emplectite CuBiS₂, +1.5% [100] uniaxial strain | PBE | electron band mass 0.44 m_0
Hf1 Mo1 N2 (P3̄m1) | PET-OMat-S (machine-learned potential) | formation energy -0.89 eV per atom
In2Si2O7 (C2/m) | PBEsol (remark: doubtful) | harmonic average of the effective mass of holes over crystal directions 1.989 m_0
Au1 Ni1 (R3̄m), biaxially strained by -2% in the (0001) plane | EAM (force field) | strain energy 8.188 meV atom⁻¹ | direction-averaged in-plane stress σip (positive for tension) -4.781 GPa
perovskite-type GdRh₃B, -1.2% [001] uniaxial strain | MACE-MPA-0 (machine-learned potential) | average volume per atom 15.0 Å^3/atom; vs lab value: unstrained GdRh3B (Pm-3m): volume 14.64 Å³/atom (diffraction)
sodium phosphide (Na₃P) (Fm3̄m), keeping the Na₃As lattice | HSE03 | computed band gap Eg 0.86 eV
Ge5 Si1 (I4̄m2) | PET-MAD-S 1.6 (machine-learned potential) | formation energy 0.00 eV per atom
Mg3 Pb5 S7 Se1 (R3m) | r2SCAN | formation energy -0.97 eV per atom
Cu2BiGaO4 (P-3m1) | PBEsol | compression modulus 115 GPa
Ga2 In1 Lu1 O6 (P3̄m1) | PBE (remark: doubtful: it includes the strain energy of another functional's geometry) | formation energy -2.14 eV per atom
D03 triiron aluminide, at 10 GPa | LDA (remark: doubtful: the average over energy may be far from the value at the Fermi level itself, and can even change the other way) | DOS near EF (about ±0.2 eV) 0.843 states/eV per atom | DOS spin polarization near EF -27.45 %
Cd1 Co1 S2 (R3m) | PBEsol | DOS near EF (about ±0.2 eV) 0.566 states/eV per atom | average Fermi velocity 3.088 10⁵ m/s | DOS spin polarization near EF -4.36 % | highest spin moment of any atom 1.449 μ_B